Simulation summary

crystal  symmetry  system  functional  remark  result  observed
Cu4 Mn1 S4  I-42m  -  r²SCAN  -  highest magnetic moment on any atom 3.44 μ_B; saturation magnetisation μ_0M_s 0.23 T; spin polarization ratio at the Fermi energy (absolute value) 100 %; energy of the lowest non-ferromagnetic order relative to the ferromagnetic state 37 meV per magnetic atom  -
Nb2 O6 Sr1 Ti2  P4/mmm  (001)-oriented surface  r²SCAN  -  workfunction 2.28 eV  -
C3 Nb2 V1  C2/m  -  r²SCAN  -  highest magnetic moment on any atom 0.70 μ_B; saturation magnetisation μ_0M_s 0.00 T; spin polarization ratio at the Fermi energy (absolute value) 0.00 %; energy of the lowest non-ferromagnetic order relative to the ferromagnetic state -21 meV per magnetic atom  -
alpha-NaVO2  -  -  r²SCAN+U  -  highest magnetic moment on any atom 1.52 μ_B; saturation magnetisation μ_0M_s 0.00 T; energy of the lowest non-ferromagnetic order relative to the ferromagnetic state -45 meV per magnetic atom  NaVO2 (C2/m): ordered moment 0.98 μB (powder, for V)
C8N2F4  C2  (001) surface  r²SCAN+rVV10  -  surface energy γ 0.02 J/m2  -
Au4 Cs8 K1  I4/m  -  r²SCAN  the magnetic order is undecided  magnetic moment per atom 0.12 Bohr magnetons per atom  -
O3 Pb2  P21/c  -  HSE  -  theoretical direct band gap 2.17 eV  -
Ba3Pt4In4  I-43m  -  r²SCAN  -  magnetic moment per atom 0.00 Bohr magnetons per atom  -
N1 Nd3 S3  Pnma  -  r²SCAN  4f levels left out  theoretical Kane energy at the minimum direct band gap 0.00 eV  -
Al1 N1  -  -  r²SCAN  -  crystal density 3.28 g cm⁻³; energy above the convex hull of competing phases -1634 meV atom⁻¹; cohesive energy E_c 5.83 eV/atom  density 3.25 g/cm³ (ceramic), cohesive energy 5.81 eV per atom (wurtzite)
chalcopyrite AgAlSe2  -  -  r²SCAN  -  κ_L along a at 300 K (BTE, r2SCAN) 0.90 W/mK; κ_L along b at 300 K (r2SCAN, phonon BTE) 0.90 W/mK; c-axis lattice thermal conductivity at 300 K from the Boltzmann transport equation with r2SCAN 0.72 W/mK; thermal-conductivity-weighted median phonon mean free path at 300 K from r2SCAN BTE calculations 9.0 nm; κ_L (avg., isotopically pure, 300 K, r2SCAN-BTE) 0.84 W/mK; τ_4ph⁻¹/τ_tot⁻¹ for heat-carrying modes (r2SCAN-BTE, T = 300 K) 36.0 %  -
BaMn2Fe4O11  Cc  -  r²SCAN+U  -  crystal density 5.47 g cm⁻³; energy above the convex hull of competing phases -15 meV atom⁻¹  -
Fe2Pd  Fd-3m  (111) surface  r²SCAN  -  surface energy γ 2.07 J/m2  -
RhSnS  P21/c  -  r²SCAN+rVV10  -  κ_L along a at 300 K (BTE, r2SCAN) 16.23 W/mK; κ_L along b at 300 K (r2SCAN, phonon BTE) 15.37 W/mK; c-axis lattice thermal conductivity at 300 K from the Boltzmann transport equation with r2SCAN 16.01 W/mK; thermal-conductivity-weighted median phonon mean free path at 300 K from r2SCAN BTE calculations 141.3 nm; κ_L (avg., isotopically pure, 300 K, r2SCAN-BTE) 16.10 W/mK; τ_4ph⁻¹/τ_tot⁻¹ for heat-carrying modes (r2SCAN-BTE, T = 300 K) 2.5 %  -
Cd1 Ge2 P4 Zn1  I-4  -  r²SCAN+rVV10  -  heat of formation -0.21 eV/atom  -
As1 Se1 Tm1  P4/nmm  -  r²SCAN+rVV10  -  V/N 21.1 Å3/atom  -